We ran HSE06@PBE on tin(IV) fluoride in I4/mmm, tetragonal (-0.8% isotropic strain within the (001) plane) and found that its calculated band gap is 5.56 eV. We ran HSE06@PBE on ordered LiTa0.5Nb0.5O3 in R3, rhombohedral (+2.4% isotropic strain within the (0001) plane) and found that its calculated band gap is 5.46 eV. We ran HSE06 on SnNiPF in P4/mmm, tetragonal (at a pressure of 12 GPa) and found that its calculated band gap is 0.00 eV. When ordered Cd0.5Hg0.25Zn0.25Se in Cm, monoclinic (-2% isotropic strain within the (001) plane) is calculated with PBE (remark: doubtful: the gap is so narrow that the bands may be crossed or inverted), the calculated band gap is 0.10 eV. When lanthanum gadolinium oxide in P3m1, trigonal is calculated with LDA (VWN), the calculated band gap is 3.16 eV. We ran MS2 on anti-CdCl2-type caesium oxide (-1.2% isotropic strain within the (0001) plane) and found that its calculated band gap is 1.11 eV. As measured, Cs2O (R-3m) has a band gap of 2.0 eV (n-type). We ran PBE on 2H-SiC in P63mc and found that its calculated band gap is 2.30 eV. Measurements on it find a band gap of 3.3 eV (2H). We ran GFN1-xTB (tight binding) on GeSi5C6 in Cm (on the lattice of PbSi5C6) and found that its calculated band gap is 1.99 eV. When manganese molybdenum nitride (MnMoN2) in P-6m2, hexagonal (at a pressure of 3 GPa) is calculated with r²SCAN, the calculated band gap is 0.00 eV. When BaLiTeF in P4/nmm, tetragonal is calculated with HSE03, the calculated band gap is 3.21 eV. We ran PBE on intermetallic CoNiCu in P3m1, trigonal (uniaxial [11-20] strain of -2.4%) and found that its calculated band gap is 0.00 eV. When ordered In0.5Al0.5Sb in R3m, rhombohedral (constrained to the InGaSb2 lattice) is calculated with rSCAN, the calculated band gap is 0.58 eV. When ordered AlAs0.5Sb0.5 in F-43m, cubic is calculated with LDA, the calculated band gap is 0.36 eV. When ordered MgSn0.5Ge0.5N2 in Pc, monoclinic (+2% isotropic strain within the (001) plane) is calculated with HSE06@PBE, the calculated band gap is 2.86 eV. We ran HSE06@PBE on MoSSe in P-6m2, hexagonal (under biaxial strain of -2.4% in the (0001) plane, other dimensions fixed) and found that its calculated band gap is 1.21 eV. When MoSSe (P3m1) is measured, the band gap is 1.96 eV (film, 1 layer, 13 K, scanning tunnelling spectroscopy). When Pb2ZrSnO6 in P4mm is calculated with rSCAN, the calculated band gap is 2.77 eV. We ran PBE on an atomically thin sheet of TaPtS3Se (+1% in-plane biaxial strain) and found that its calculated band gap is 0.00 eV. We ran HSE06@PBE on pyrochlore yttrium hafnate and found that its calculated band gap is 4.93 eV. We ran PBE on cubic aluminum antimonide (+2% isotropic strain within the (001) plane) and found that its calculated band gap is 0.99 eV. Experiment gives unstrained AlSb (sphalerite, F-43m) a band gap of 1.6 eV (298 K). We ran PBE on zirconium tantalum carbide (ZrTa4C5) in R-3m, rhombohedral (-3% isotropic strain within the (0001) plane) and found that its calculated band gap is 0.00 eV. We ran PBE on Rb2SrPbBr6 in P21/c (-3.6% uniaxial strain along [100], other dimensions held) and found that its calculated band gap is 2.59 eV. We ran PBE0@PBE on ordered Hf0.75Zr0.25O2 in P1, triclinic (+1.5% isotropic strain within the (001) plane) and found that its calculated band gap is 6.72 eV. We ran r²SCAN on AlGaPAs in P-4m2 and found that its calculated band gap is 1.51 eV. When GeSiO4 in Cmmm (-0.75% biaxial strain in the (001) plane) is calculated with GW (G0W0@PBE), the calculated band gap is 5.06 eV.